Ga2Al2PAs2Sb in Cm, 2 + 2 superlattice by PBE -> shear modulus (Hill average) 38.03 GPa, Young's modulus (Hill average) 94.55 GPa, Poisson's ratio (Hill average) 0.243, Vickers hardness (empirical estimate) 5.742 GPa, longitudinal speed of sound in a polycrystal 5.161 km/s, transverse speed of sound in a polycrystal 3.007 km/s
HfCo2 in Fd-3m by vdW-DF2 -> volume 14.3 Å³/atom; vs experimental value: volume 13.68 Å³/atom (diffraction)
GeBiSbTe4, sheet by HSE06 (remark: doubtful) -> ionization energy 5.40 eV
InS, sheet, two layers, parallel, S over S by HSE06 -> theoretical smallest direct gap 2.452 eV